First-principles data

Calculations on HfNb2TiO8 (space group Imm2) with SCAN+rVV10 yield a density of states within about 0.4 eV of the Fermi energy of 0.563 states/eV per atom.
With DFT-PBEsol, we obtain for ordered Mg0.5Zn0.5Se(110) surface (space group I-42d) (4.1 Å thick film) an ionization energy of 6.13 eV.
With DFT-r2SCAN, we obtain for InTeS2(10-10) surface (space group R-3m) (10.9 Å thick film) an E_vac − EF of 5.33 eV.
With r²SCAN+D3(BJ), we obtain for an I-on-S substitution (I_{S}) (site 2 of 5) in ordered Hf0.8Zr0.2SSe (space group P3m1) (1 of 15 replaced) an energy of substitution of 1.06 eV.
Calculations on a Cl-on-Te substitution (Cl_{Te}) (site 2 of 5) in Hg7Se2Te5 (space group P1) (1 of 10 replaced) with DFT-HSE06 yield a calculated highest occupied to lowest unoccupied eigenvalue gap of 0.000 eV.
With DFT-r2SCAN, we obtain for a (0001) surface slab of intermetallic Pt2Cu (ca. 13 Å thick, outermost platinum exchanged for nickel) a spin polarization around the Fermi energy of -25.77 % and a largest atomic spin magnetic moment of 0.882 μB.
Calculations on a Ti-on-Ni substitution (Ti_{Ni}) in B20 NiSi (space group P213) (1 of 16 replaced) with r²SCAN+rVV10 yield an energy of substitution of -0.30 eV.
Calculations on Ni3CuAl4 (space group Im-3m) with DFT (LDA) yield a density of states within about 0.4 eV of the Fermi energy of 0.340 states/eV per atom.
Calculations on D019 Ti3In (space group P63/mmc) with PBEsol+DMFT yield a largest paramagnetic-state d-shell local moment at long times of 0.234 μB and a largest instantaneous d-shell magnetic moment of 1.692 μB.
With DFT-r2SCAN, we obtain for a neutral vacancy on the Ta sublattice (V_{Ta}) (next to 12 Fe, 1 Ga and 3 Nb) in intermetallic Ta2NbFe8Ga (space group P3m1) (36-atom cell, chemical potentials of the pure elements) (remark: doubtful: it includes the strain energy of another functional's geometry) a ΔEf of 3.27 eV.
With DFT-r2SCAN, we obtain for a Hf-on-Sc substitution (Hf_{Sc}) (12-fold site) in intermetallic Sc5Pd2Au (space group I4/mcm) (1 of 20 replaced) a density of states within about 0.4 eV of the Fermi energy of 1.034 states/eV per atom.
Calculations on FrAuI2Cl (space group I4/mmm) with PET-MAD-S 1.6 (machine-learned potential) yield a ΔEf of -1.08 eV/atom.
With MS-PBEl, we obtain for intermetallic MgPtSn(10-10) surface (space group P-62m) (4.3 Å thick film) (remark: doubtful: it includes the strain energy of another functional's geometry) a specific surface energy of 1.10 J/m².
With r²SCAN+D3(BJ), we obtain for Gd substituting for W in 2H-WS2 (space group P63/mmc) (1 in 8) an energy of substitution of 1.51 eV.
Calculations on intermetallic Au2Cu(100) surface (space group Pnma) (8.3 Å thick film) with WC yield an E_vac − EF of 4.72 eV.
Calculations on intermetallic RuZn3(100) surface (space group I4/mmm) (5.6 Å thick film) with DFT-r2SCAN yield an average nearest-neighbour interatomic distance of 2.574 Å, a distance between the top and bottom atomic planes of the slab of 4.415 Å and a minimum nearest-neighbour distance of 2.527 Å.
Calculations on calcite (CaCO3) with B3LYP yield a calculated widest band gap in the vicinity of the Fermi level of 7.346 eV and a calculated highest occupied to lowest unoccupied eigenvalue gap of 7.346 eV.
With N12, we obtain for BaNiSi2 (barium nickel silicide) (space group P21/m) a density of states within about 0.4 eV of the Fermi energy of 0.601 states/eV per atom.
Calculations on intermetallic La4Ga2Al(10-11) surface (space group R-3m) (8.8 Å thick film) with r²SCAN+D3(BJ) yield a density of states within about 0.2 eV of the Fermi energy of 0.697 states/eV per atom.
Calculations on neutral interstitial N (N_{i}) in intermetallic Ti2Al5 (space group P-1) (in the aluminum-rich limit, using a cell of 28 atoms) with DFT-r2SCAN yield a ΔEf of -1.78 eV.
Calculations on neutral interstitial Li (Li_{i}) in Mg6NiO8 (magnesium nickel oxide) (space group Fm-3m) (60 atoms/cell) with DD-r²SCANH yield a calculated widest band gap in the vicinity of the Fermi level of 3.360 eV, a calculated highest occupied to lowest unoccupied eigenvalue gap of 3.360 eV, a total magnetic moment per cell of 1 μB and a largest atomic spin magnetic moment of 1.034 μB.
Experiment gives MnB2 (P6/mmm) an ordered moment of 2.6 μB (powder, for Mn, neutron diffraction). Calculations on MnB2 (space group P6/mmm) with MS1 yield a density of states within about 0.4 eV of the Fermi energy of 0.160 states/eV per atom and a largest atomic spin magnetic moment of 2.687 μB.
Calculations on ScAgZn2 (space group F-43m) with DFT (LDA) (remark: doubtful: it includes the strain energy of another functional's geometry) yield a ΔEf of -0.29 eV/atom.
With r²SCAN+SOC, we obtain for a neutral vacancy on the La sublattice (V_{La}) (site 3 of 3) in intermetallic SrLa3Au4 (space group P4/mmm) (32-atom cell, chemical potentials of the pure elements) a ΔEf of 1.86 eV.